According to PBEsol, C40 VSi2 (uniaxial [11-20] strain of -2.4%) has a volume of 12.3 Å³/atom. Measurements on unstrained VSi2 (P6422) find a volume of 12.82 Å³/atom (diffraction).
At the SevenNet-0 (machine-learned potential) level, YSc2Ga3N6 (space group P3m1) (at 6 GPa) shows a volume of 10.9 Å³/atom.
At the PBE level, rock-salt TiC (uniaxial [001] strain of -2%) shows a volume of 10.1 Å³/atom. As measured, unstrained TiC (Fm-3m) has a volume of 10.13 Å³/atom (diffraction).
According to rigid-ion Morse (force field), ZnSnO3 (space group R32) (at 15 GPa) has a volume of 10.3 Å³/atom.
At the PBEsol level, GaSb (space group P4/mmm) (at 6 GPa) shows a volume of 21.1 Å³/atom.
According to PET-MAD-S 1.6+D3(BJ) (machine-learned potential), CsPbI3 (space group P4/mbm) (ε_biax = -1% in the (001) plane) has a volume of 47.3 Å³/atom. In experiments on unstrained CsPbI3 (Pnma), the volume is 47.46 Å³/atom (295 K, diffraction).
According to PBE, cubic GeS (space group Fm-3m) has a volume of 20.2 Å³/atom. As measured, GeS (Pnma) has a volume of 20.48 Å³/atom (diffraction).
At the PBEsol level, ordered PtGe0.5Si0.5 (space group Pmc21) (uniaxial [010] strain of -1.5%) shows a volume of 15.7 Å³/atom.
According to PBEsol, tetragonal SrC2 (space group I4/mmm) (uniaxial [110] strain of +1.5%) has a volume of 18.9 Å³/atom. Experimentally, unstrained SrC2 (I4/mmm) has a volume of 19.09 Å³/atom (diffraction).
At the CHGNet 0.3.0+D3(BJ) (machine-learned potential) level, ScHO2 (space group Cmc21) (at 2 GPa) shows a volume of 10.2 Å³/atom.
According to r²SCAN+D3(BJ)-ATM, Mg2GaVP4 (space group I-4) (ε_biax = +1% in the (100) plane) has a volume of 21.9 Å³/atom.
According to SevenNet-0 (machine-learned potential), Ba2BiSbS6 (space group C2/m) (+1.5% uniaxial strain along [100]) has a volume of 27.7 Å³/atom.
According to PBEsol, VNbO5 (space group Pm) (ε_biax = -0.8% in the (001) plane) has a volume of 12.1 Å³/atom.
According to PBE, layered perovskite Li2SrTa2O7 (space group I4/mmm) has a volume of 12.2 Å³/atom. Experimentally, it has a volume of 11.83 Å³/atom (diffraction).
According to PET-OMAD-S (machine-learned potential), BaHfH6 (space group R-3m) (at 1.5 GPa) has a volume of 8.7 Å³/atom.
According to PBE, HfGeO4 (space group Pnc2) has a volume of 10.9 Å³/atom. In experiments on HfGeO4 (I41/a), the volume is 10.34 Å³/atom (diffraction).
At the PBE level, VO (space group I4/mmm) (at 8 GPa) shows a volume of 9.3 Å³/atom. Experimentally, VO (Fm-3m) at ambient pressure has a volume of 8.74 Å³/atom (diffraction).
At the PET-MAD-S 1.6 (machine-learned potential) level, 413 MAX phase Ti4AlN3 (uniaxial [11-20] strain of +1.2%) shows a volume of 11.4 Å³/atom. When unstrained Ti4AlN3 (P63/mmc) is measured, the volume is 11.33 Å³/atom (diffraction).
According to PET-OMat-S (machine-learned potential), Ni2H (space group R-3m) (uniaxial [0001] strain of -0.5%) has a volume of 7.8 Å³/atom.
According to MACE-MPA-0 (machine-learned potential), ordered NbAs0.125P0.875 (space group C2) (uniaxial [100] strain of +1%) has a volume of 15.9 Å³/atom.
At the CHGNet 0.3.0 (machine-learned potential) level, MnZnTe2 (space group R-3m) (uniaxial [0001] strain of +1.6%) shows a volume of 24.6 Å³/atom.
According to r2SCAN, Mo2NbN3 (space group P-6) has a volume of 11.0 Å³/atom.
According to r2SCAN, B2 NaF has a volume of 10.9 Å³/atom. In experiments on NaF (Fm-3m), the volume is 12.49 Å³/atom (341 K, diffraction).
According to PBEsol, Cs2LiAgCl4 (space group P4mm) has a volume of 28.9 Å³/atom.
At the PET-MAD-S 1.6 (machine-learned potential) level, CaSnO3 (space group R-3) (at 12 GPa) shows a volume of 12.4 Å³/atom. As measured, CaSnO3 (R-3) at ambient pressure has a volume of 13.29 Å³/atom (diffraction).
At the SevenNet-0+D3(BJ) (machine-learned potential) level, ZnSnO2 (space group P4mm) (remark: doubtful: it relaxed to a cell whose proportions differ from the given one's by over 8%) shows a volume of 15.1 Å³/atom.
According to PET-OMAD-S (machine-learned potential), La2CH2 (space group I-4m2) has a volume of 25.0 Å³/atom.
At the PW91 level, D022 TiAl3 (space group I4/mmm) shows a volume of 16.0 Å³/atom.
According to PBE+D3(BJ), InTlNSb (space group P3m1) has a volume of 23.9 Å³/atom.
At the r2SCAN level, AgBiF4 (space group Cmmm) shows a volume of 18.1 Å³/atom.
According to rVV10, 6H-ZnS has a volume of 20.3 Å³/atom. Measurements on ZnS (10-layer polytype, P63mc) find a volume of 19.76 Å³/atom (diffraction).
At the PBE level, Hf2ZrNbO8 (space group Pmm2) shows a volume of 11.2 Å³/atom.